Computed values

Calculations on MnFe2PdNi2 (P4mm, tetragonal) with vdW-DF yield a magnetic moment of 1.78 μB per atom.
With HISS, we obtain for RbScTe2 (R-3m, rhombohedral) a calculated band gap of 1.98 eV.
Calculations on ordered Hf0.2Zr0.8Zn (P4/mmm, tetragonal) with DFT (PBEsol) yield a density of states within about 0.2 eV of the Fermi level of 0.233 states/eV per atom, a shear modulus (Hill average) of 53.01 GPa, a Young's modulus (Hill average) of 138.7 GPa, an elastic constant C11 of 158.5 GPa, an elastic constant C12 of 101.1 GPa and an elastic constant C13 of 101.5 GPa.
With hybrid DFT (HSE06), we obtain for Mn7VB8 (P-1, triclinic) (dopant pair: middle) (remark: doubtful: it includes the strain energy of another functional's geometry) an interaction energy of the pair (negative for attraction) of 0.081 eV.
Calculations on hafnium incorporated on the titanium sublattice (Hf_{Ti}) (site 5 of 5) in Ti7VSi8 (Pmmm, orthorhombic) (14.3% Hf doping) with hybrid DFT (HSE06) yield a density of states within about 0.4 eV of the Fermi level of 0.427 states/eV per atom.
Calculations on the (110) surface of Rb2Pt3S4 (Fmmm) (5.5 Å film) with DFT (r2SCAN) yield an ionization energy of 3.45 eV.
Calculations on the (010) surface of Ge3Se4 (C2/m) (5.6 Å film) with DFT (PBEsol) (remark: doubtful) yield a density of states within about 0.2 eV of the Fermi level of 0.363 states/eV per atom.
Experiment gives undoped SiO2 (quartz, P3121) a band gap of 9.0 eV (approximate). With DFT (PBEsol), we obtain for Se substituting for O (site 8 of 8) in SiO2 (P1) (1 in 40) a calculated widest gap near the Fermi level of 4.338 eV and a calculated gap between filled and empty levels of 4.338 eV.
With N12, we obtain for a (101)-oriented Hf5NbFe4 surface (P4/mmm, tetragonal) (film thickness 9.2 Å) (remark: doubtful: it includes the strain energy of another functional's geometry) a surface energy of 2.85 J/m².
Calculations on Hf3ZrRe8 (P3m1) with AM05 (remark: doubtful: it includes the strain energy of another functional's geometry) yield an energy of mixing from HfRe2 and ZrRe2 in the P63/mmc structure of 0.037 meV/atom.
With DFT (PBEsol), we obtain for a neutral oxygen interstitial defect (O_{i}) in W2P3 (C2/m, monoclinic) (periodic cell with 30 atoms) a density of states within about 0.4 eV of the Fermi level of 0.364 states/eV per atom.
With DFT (r2SCAN), we obtain for mercury incorporated on the indium sublattice (HgIn) in hexagonal InGaO3 (P6_3/mmc, hexagonal) (1 out of 8) a substitution energy of 5.17 eV.
Calculations on a neutral niobium vacancy (VNb) (site 5 of 5) in Nb11Mo (C2/m, monoclinic) (periodic cell with 36 atoms) with hybrid DFT (HSE06) yield a density of states within about 0.4 eV of the Fermi level of 1.059 states/eV per atom.
Calculations on MnFe3 (P6_3/mmc, hexagonal) with MEAM (force field) yield an elastic constant C44 of 39.65 GPa, a Poisson's ratio (Hill average) of 0.373, a longitudinal speed of sound in a polycrystal of 5.315 km/s, a transverse speed of sound in a polycrystal of 2.395 km/s and an elastic Debye temperature of 352.3 K.
With DFT (r2SCAN), we obtain for a (010)-oriented TiAlV2C4 surface (C2/m, monoclinic) (film thickness 5.9 Å) a mean distance to the nearest neighbour of 1.938 Å, a distance between the film's outermost nuclei of 4.502 Å and a shortest distance between two atoms of 1.856 Å.
With DFT-LDA, we obtain for a (010)-oriented BaPtAuBi2 surface (P2_1/m, monoclinic) (film thickness 9.8 Å) a work function of 3.60 eV.
With DFT (PBEsol), we obtain for a (101)-oriented TaV5W4 surface (P4/mmm, tetragonal) (film thickness 9.0 Å) a density of states within about 0.2 eV of the Fermi level of 1.051 states/eV per atom.
With hybrid DFT (HSE06), we obtain for a (100)-oriented Cd4FeOSe4 surface (I-4, tetragonal) (film thickness 9.1 Å) an ionization energy of 6.16 eV.
Calculations on Fe substituting for W in Ta3W2Ru (P4/mmm) (1 in 8) with DFT (PBEsol) yield a density of states within about 0.4 eV of the Fermi level of 0.572 states/eV per atom, a spin polarisation near the Fermi level of 4.15 %, a net spin moment of the cell of 0.339 μB and a largest spin moment on one atom of 0.545 μB.
Measurements on Ga2O3 (C2/m) find a volume of 10.44 Å³/atom (273 K, diffraction). With DFT (r2SCAN), we obtain for β-gallium sesquioxide (C2/m, monoclinic) a volume of 10.6 Å³ per atom.
With hybrid DFT (HSE06), we obtain for Ir2RhCo3 (P3m1, trigonal) a magnetic moment of 1.10 μB per atom.
Calculations on a (001)-oriented Pd7Cu4In surface (P-1, triclinic) (film thickness 6.6 Å) with DFT (PBEsol) yield a surface energy of 1.68 J/m².
With DFT (r2SCAN), we obtain for a (110)-oriented MnRu2Sn surface (Fm-3m, cubic) (film thickness 8.7 Å) (remark: not the ground state) a work function of 4.49 eV.
Calculations on ordered Sn0.25Ge0.75 (R-3, rhombohedral) with MACE-MPA-0 (machine-learned potential) yield a volume of 24.2 Å³ per atom.